niobium nitride (I41md, tetragonal) / r²SCAN / bulk modulus B: 331 GPa [observed: NbN (hexagonal epsilon-NbN, P63/mmc): bulk modulus 360 GPa (powder, synchrotron XRD in diamond-anvil cell)]
InSc4YN6 (C2/m, monoclinic) / PET-OMAD-S (machine-learned potential) / bulk modulus B: 187 GPa
GaIn3TeSe3 (P3m1, trigonal) / PBE+D3(BJ) / bulk modulus B: 26 GPa
Bi2In2Co3 (C2/m, monoclinic) / SevenNet-0 (machine-learned potential) / bulk modulus B: 95 GPa
MgCu2SiSe4 (P-3m1, trigonal) / MACE-MPA-0 (machine-learned potential) / bulk modulus B: 45 GPa
Mn3Ni3Ge2 (R-3m) / SevenNet-l3i5 (machine-learned potential) / bulk modulus B: 156 GPa
ordered In0.5Al0.5Bi (Amm2, orthorhombic) / r²SCAN / bulk modulus B: 41 GPa
NbTiN (Pmn21) / PET-OMAD-S (machine-learned potential) / bulk modulus B: 197 GPa